- GaLiSSe (space group I212121, no. 24), (010) plane strained biaxially by -2%: HSE06 hybrid DFT atomic volume 21.2 Å^3/atom
- Pd2YP2 (space group P4/mmm, no. 123): DFT (PBEsol) atomic volume 16.2 Å^3/atom
- In4GaAlP2As4 (space group P1): r2SCAN meta-GGA atomic volume 25.5 Å^3/atom
- InNa3I5Cl (space group P1, no. 1): DFT (PBEsol) atomic volume 35.0 Å^3/atom
- ordered Na0.5Cs0.5SrCl3 (space group R3, no. 146): vdW-DF2 atomic volume 34.2 Å^3/atom
- Heusler SnNi2Sc (space group Fm-3m, no. 225): DFT (PBEsol) atomic volume 14.7 Å^3/atom [lab value: volume 15.10 Å³/atom (diffraction)]
- ordered In0.2Al0.8P (space group R3m, no. 160): GFN1-xTB (tight binding) atomic volume 22.5 Å^3/atom
- ordered Hf0.75Zr0.25N (space group Pmm2, no. 25): PET-OMAD-S (machine-learned potential) atomic volume 11.4 Å^3/atom